SrNi2As2 (I4/mmm): theory against experiment

Lattice constant a
- calculated, DFT-PBE: 4.155 Å
- calculated, DFT (r2SCAN): 4.087 Å
- calculated, DFT-PBEsol: 4.117 Å
- expt.: 4.148 Å (ThCr2Si2-type collapsed tetragonal, single crystal, 300 K, single-crystal XRD)
- expt.: 4.137 Å (ThCr2Si2-type tetragonal, single crystal, 124 K, single-crystal x-ray diffraction)
- expt.: 4.154 Å (ThCr2Si2-type tetragonal, 300 K)

Debye temperature
- calculated, DFT (r2SCAN): 283 K
- expt.: 244 K (ThCr2Si2-type tetragonal, single crystal, calorimetric, specific heat)

Lattice constant c
- calculated, DFT (r2SCAN): 10.87 Å
- calculated, DFT-PBE: 10.64 Å
- calculated, DFT-PBEsol: 10.14 Å
- expt.: 10.188 Å (ThCr2Si2-type tetragonal, single crystal, 124 K, single-crystal x-ray diffraction)
- expt.: 10.29 Å (ThCr2Si2-type tetragonal, 300 K)
- expt.: 10.231 Å (ThCr2Si2-type collapsed tetragonal, single crystal, 300 K, single-crystal XRD)